Computed values

Crystal; Symmetry; Case; observed; Theory; Remark; Result
Rb4SSe; P4/mmm; (001) biaxial strain, ε∥ = +1%, ε⊥ = 0; -; vdW-DF-cx; without LO-TO splitting; highest phonon wavenumber at q = 0 (without LO–TO splitting) 162 cm-1
CsCl-type CoGa; -; pressurized to 9 GPa; -; DFT (LDA); without LO-TO splitting; highest phonon wavenumber at q = 0 (without LO–TO splitting) 271 cm-1
InNZr2; R-3m; -; -; DFT-PBEsol; -; "(ρλ)_ab 18.10 10⁻¹⁶ Ω m²; ρλ along the c-axis 17.62 10⁻¹⁶ Ω m²"
Ga2GeTe; I-42d; +3% biaxial strain parallel to (001); -; PET-OMat-S (machine-learned potential); without LO-TO splitting; highest phonon wavenumber at q = 0 (without LO–TO splitting) 258 cm-1
rock-salt barium monoxide; Fm-3m; -; smallest direct gap 3.98 eV (NaCl type, single crystal, 2 K, direct gap at X point); HISS+SOC; -; computed Eg (direct) 3.849 eV
Be3SeTe3Zn; Pm; -; -; DFT-HSE06; -; "shortest Se nearest-neighbour distance 2.296 angstrom; distance from Se to its farthest first-shell neighbor 2.454 angstrom"
tetragonal WO3; P4/ncc; +3% uniaxial strain along [110]; unstrained WO3 (P4/ncc): volume 13.74 Å³/atom (diffraction); DFT-PBEsol; -; cell volume per atom 14.0 Å^3/atom
CrFe4Pd; F-43m; -; -; HSEsol; -; cell volume per atom 13.5 Å^3/atom